A Cu substitutional on Cd in MgCd3Te4 in P-43m, No. 215 (1 in 12) was studied in DFT-HSE06, where its calculated largest Eg near the Fermi energy equals 1.466 eV.
Within DFT-r2SCAN, the (101) surface of ThCl4 in I41/a (11.5 Å film) is found to have a surface energy per unit area of 0.1 J/m^2.
Ga substituting for Au in AuAg2 in Fddd (1 in 8) was studied in DFT-PBEsol (remark: doubtful), where its substitutional energy equals -0.2 eV.
Within DFT (LDA), the (101) surface of Mg4Pt5Al in P4/mmm (8.6 Å film) is found to have a density of states N(E) averaged over approximately EF ± 0.2 eV of 0.296 states/eV per atom.
A neutral Rh vacancy defect in LiZrRhSn in F-43m, No. 216 (32-atom cell) was studied in rVV10, where its calculated largest Eg near the Fermi energy equals 0.747 eV and its calculated electronic gap between occupied and empty levels equals 0.000 eV.
Within HSE12, Sc3Te4 in C2/m, No. 12 is found to have a calculated bandgap of 0.0 eV.
MgMnRhPt in F-43m, No. 216 was studied in DFT-PBEsol (remark: without LO-TO splitting), where its top zone-centre optical mode equals 321 cm^-1.
a PdNi2Al3(101) slab in P4/mmm, No. 123 (8.3 Å film) was studied in optB86b-vdW, where its density of states N(E) averaged over approximately EF ± 0.2 eV equals 0.529 states/eV per atom.
Si substituting for O in rutile SnO2 in P42/mnm (1 in 16) was studied in DFT-HSE06, where its calculated largest Eg near the Fermi energy equals 1.699 eV and its calculated electronic gap between occupied and empty levels equals 0.836 eV. When undoped SnO2 (rutile, P42/mnm) is measured, the band gap is 3.8 eV (powder, UV-vis-NIR diffuse reflectance).
An O substitutional on P in Al5P2Sb3 in I-4m2, No. 119 (1 in 10) was studied in DFT-PBEsol, where its net magnetic moment of the simulation cell (spin only) equals 0.928 μB.
An As substitutional on O (next to 1 Mo) in CuMoO4-III (1 in 16) was studied in DFT-r2SCAN (remark: not the ground state), where its unit-cell parameter a equals 4.827 Å, its unit-cell edge length b equals 5.164 Å, its lattice constant c equals 5.955 Å, its average nearest-neighbor distance at the doped site equals 1.763 Å and its lattice volume change on a per-atom basis equals 9.453 %.
Mn substituting for V in Zr2V3Ir in R-3m (1 in 12) was studied in PET-OMat-S (machine-learned potential), where its substitutional energy equals -0.2 eV.